HSE06 predicts that half-Heusler TaIrSn has a calculated E_gap of 1.6 eV. Experimentally, it has an optical gap of 2.4 eV (diffuse reflectance).
r2SCAN predicts that CaY2SnO6 in R3 (+1.5% biaxial strain in the (10-10) plane) has an atomic volume of 14 Å^3/atom.
optB88-vdW gives AuBiO4 in I-4 (remark: doubtful: it includes the strain energy of another functional's geometry) a formation energy from the elements of -0.3 eV atom⁻¹.
HSE06 predicts that ZrTiSe4 in C2/m has a calculated minimum direct band gap of 0.458 eV.
PET-MAD-S 1.6 (machine-learned potential) gives MgSc2Zr in P4/mmm a formation energy from the elements of 0.0 eV atom⁻¹.
PBEsol gives TiPdAu2 in Pmmn a Debye temperature (elastic) of 284.7 K.
r2SCAN+D3(BJ) predicts that AuC2N3 in Cmcm has an atomic volume of 14 Å^3/atom.
BEEF-vdW predicts that RbAgF2 in R-3m has a Debye temperature (elastic) of 108.2 K.
HSE12s predicts that Ga2AlBP4 in R3m has a calculated E_gap of 1.7 eV.
vdW-DF2 gives Au2AsPS8 in C2 an atomic volume of 26 Å^3/atom.
r2SCAN gives Nb2CoNi5 in C222 a formation energy from the elements of -0.2 eV atom⁻¹.
PBEsol predicts that full-Heusler YPd2Sn (at 2.5 GPa) (remark: without LO-TO splitting) has a maximum zone-center phonon frequency (no LO-TO splitting) of 180 cm^-1.
r2SCAN gives GeSi2 in I41/amd (+1.6% equibiaxial strain in (001)) an atomic volume of 21 Å^3/atom.
PBEsol gives CdHf3N4 in Pm-3m a lowest optical-branch frequency at the BZ center (negative for an imaginary mode) of 107.7 cm^-1.
PBEsol predicts that IrAl2 in P-62m has a C33 of 277.1 GPa, a C44 of 68.71 GPa, a ν_VRH of 0.308, a polycrystalline longitudinal sound velocity of 5.542 km/s, a shear sound speed (polycrystalline) of 2.916 km/s and a Debye temperature (elastic) of 399.1 K.
HSE06 predicts that Ca4S3Se in P4/mmm (at 1.5 GPa) has a calculated minimum direct band gap of 3.173 eV.
PET-MAD-S 1.6 (machine-learned potential) predicts that LiVN2 in I-42d has a C44 of 57.39 GPa, a ν_VRH of 0.285, a polycrystalline longitudinal sound velocity of 6.899 km/s, a shear sound speed (polycrystalline) of 3.784 km/s and a Debye temperature (elastic) of 559.9 K.
r2SCAN+D3(BJ)-ATM+SOC gives K3LuBrCl5 in P1 a calculated minimum direct band gap of 5.547 eV.
PET-MAD-S 1.6+D3(BJ) (machine-learned potential) gives K6Au2IBr3 in C2 a formation energy from the elements of -1.4 eV atom⁻¹.
GAM predicts that NbNi2Al3 in P4/mmm has a N(E) within ~0.2 eV of EF of 0.405 states/eV per atom, an isotropic shear modulus μ (Hill approximation) of 93.19 GPa, an isotropic Young's modulus in the Voigt–Reuss–Hill (VRH) scheme of 233.1 GPa, a C11 of 264.2 GPa, a C12 of 84.60 GPa and a C13 of 123.0 GPa.
MS1 gives LiCo2Si in Fm-3m (with the lattice vectors of LiRh2Si) a N(E) within ~0.2 eV of EF of 0.394 states/eV per atom, a Fermi-surface average of vF of 5.386 10⁵ m/s and a max. atomic spin moment ms of 0.000 μ_B.
PBEsol gives TaW2Ti in Imm2 (with the lattice vectors of TaW2Mo) (remark: without LO-TO splitting) a maximum zone-center phonon frequency (no LO-TO splitting) of 269 cm^-1.
r2SCAN predicts that Ta2Ni3Rh in R-3m (remark: without LO-TO splitting) has a maximum zone-center phonon frequency (no LO-TO splitting) of 395 cm^-1.
HSE06 gives Hf2SnNbO8 in Cmm2 a formation energy from the elements of -2.8 eV atom⁻¹.